DFT results

monoclinic PtAg₂NiSi₄ (Pm) was studied in MACE-MPA-0 (machine-learned potential), where its ΔEf equals -0.1 eV atom⁻¹.

trigonal NbSi₂CGe₂ (P3m1) was studied in PBE (remark: doubtful: it includes the strain energy of another functional's geometry), where its ΔEf equals 0.2 eV atom⁻¹.

Within r²SCAN+SOC, Hf2Si2PBr (P4mm) (remark: doubtful: it includes the strain energy of another functional's geometry) is found to have a ΔEf of -0.8 eV atom⁻¹.

Within PET-OMat-S (machine-learned potential), tetragonal Ba₂FeMoSe₆ (I4/m) is found to have a ΔEf of -0.9 eV atom⁻¹.

Sr2CoAg (P4/mmm) was studied in PET-OMat-S (machine-learned potential), where its ΔEf equals 0.2 eV atom⁻¹.

Within PET-MAD-S 1.6 (machine-learned potential), Heusler AuCuZn₂ (Fm3̄m) is found to have a ΔEf of -0.2 eV atom⁻¹.

Within revPBE, trigonal Al₃PAs₂ (P3m1) is found to have a ΔEf of -0.6 eV atom⁻¹.

Within PBE, MnFePt2Ni4 (C2/m) is found to have a ΔEf of -0.2 eV atom⁻¹.

Within PBEsol, cubic Ga₄P₃N (P4̄3m) is found to have a ΔEf of -0.3 eV atom⁻¹.

MoSiC2 (P3m1) was studied in PW91, where its ΔEf equals 0.2 eV atom⁻¹.

A 2D sheet of GeSb₂Se₂Te₂ was studied in PET-MAD-S 1.6 (machine-learned potential) (remark: doubtful: it includes the strain energy of another functional's geometry), where its ΔEf equals -0.1 eV atom⁻¹.

orthorhombic GdZr₂F₁₁ (Ibam) was studied in PBE+U, where its ΔEf equals -4.2 eV atom⁻¹.

NiFe (R-3m) was studied in PBE, where its ΔEf equals 0.0 eV atom⁻¹.

Within TPSS, orthorhombic Ti₂Pd₃ (Cmcm) (remark: doubtful: it includes the strain energy of another functional's geometry) is found to have a ΔEf of -0.6 eV atom⁻¹.

trigonal ordered AlTe₀.₂₅Se₀.₅S₀.₂₅ (P3m1) was studied in PBE+D3(BJ), where its ΔEf equals -0.6 eV atom⁻¹.

monoclinic GeCO₄ (C2) was studied in LDA, where its ΔEf equals -1.5 eV atom⁻¹.

Within PBEsol, γ-CuBr (F-43m) is found to have a ΔEf of -0.3 eV atom⁻¹. In the lab, it shows a formation enthalpy of -25 kcal/mol (298 K).

Within PBE, SiGe (I-4m2) is found to have a ΔEf of 0.3 eV atom⁻¹.

orthorhombic Hf₂GeO₆ (Immm) was studied in LDA (remark: doubtful: it includes the strain energy of another functional's geometry), where its ΔEf equals -3.0 eV atom⁻¹.

hexagonal Ba₃Fe₃Al₂ (P6₃/mmc) was studied in PBE, where its ΔEf equals 0.2 eV atom⁻¹.

Within PBEsol, monoclinic K₂PbGeO₄ (C2) is found to have a ΔEf of -1.6 eV atom⁻¹.

tetragonal Al₅N₃As₂ (I4̄m2) was studied in PBE, where its ΔEf equals -0.7 eV atom⁻¹.

orthorhombic Na₂CrO₄ (Cmcm) was studied in PBEsol, where its ΔEf equals -2.0 eV atom⁻¹. When it is measured, the formation enthalpy is -319.8 kcal/mol (298 K).

Within SCAN, gamma-TiAl (P4/mmm) is found to have a ΔEf of -0.4 eV atom⁻¹. In experiments on TiAl (P4/mmm), the formation enthalpy is -72.7 kJ/mol, or -0.377 eV per atom.

monoclinic CuZn₃O₄ (Cm) was studied in vdW-DF2, where its ΔEf equals -1.4 eV atom⁻¹.

Within PBE, monoclinic NbMoIr₃Co₃ (Pm) is found to have a ΔEf of -0.3 eV atom⁻¹.

Within optB86b-vdW, tetragonal TiGe₂ (I4/mmm) is found to have a ΔEf of -0.3 eV atom⁻¹.

Within PBE+D3(BJ), rhombohedral BaPbO₂ (R3̄m) is found to have a ΔEf of -1.5 eV atom⁻¹.

Within LDA, PbSnF2I2 (P4mm) is found to have a ΔEf of -1.7 eV atom⁻¹.

monoclinic Cu₄AlVO₈ (P2/m) was studied in RPBE, where its ΔEf equals -1.2 eV atom⁻¹.

orthorhombic ordered SrCuSi₀.₅Ge₀.₅ (Pmm2) was studied in r2SCAN (remark: doubtful: it includes the strain energy of another functional's geometry), where its ΔEf equals -0.4 eV atom⁻¹.

A 2D sheet of TiMoS₄ was studied in PBEsol, where its ΔEf equals -1.0 eV atom⁻¹.